Computed values

VMo2Mn5B2 [P4/mbm] by DFT (r2SCAN) -> average volume per atom 11.3 Å³/atom
Ca2Cu2ZrS5 [C2/m] by DFT (r2SCAN) -> average volume per atom 19.4 Å³/atom
La5YMg6 [Cmmm] by DFT (r2SCAN) -> average volume per atom 30.9 Å³/atom
Pd3AuTe8 [C2/m] by r2SCAN+rVV10 -> average volume per atom 24.8 Å³/atom
Pd2Au7 [P-31m] by DFT (r2SCAN) -> average volume per atom 16.9 Å³/atom
Na2TbInCl6 [R3] by r2SCAN+rVV10 -> average volume per atom 27.6 Å³/atom
Na2HgPb [F-43m] by DFT (r2SCAN) -> average volume per atom 25.0 Å³/atom
PdPt14As [Amm2] by DFT (r2SCAN) -> average volume per atom 15.5 Å³/atom
SrBe13 [Fm-3c] by DFT (r2SCAN) -> average volume per atom 10.1 Å³/atom
Er3Ni6Ga2 [Im-3m] by DFT (r2SCAN) -> average volume per atom 15.3 Å³/atom
Ag2SnV3S6 [P-62m] by DFT (r2SCAN) -> average volume per atom 17.7 Å³/atom
C4H5BrN2S [Pca2_1] by r2SCAN+rVV10 -> average volume per atom 12.7 Å³/atom; vs expt.: volume 13.18 Å³/atom (293 K, diffraction)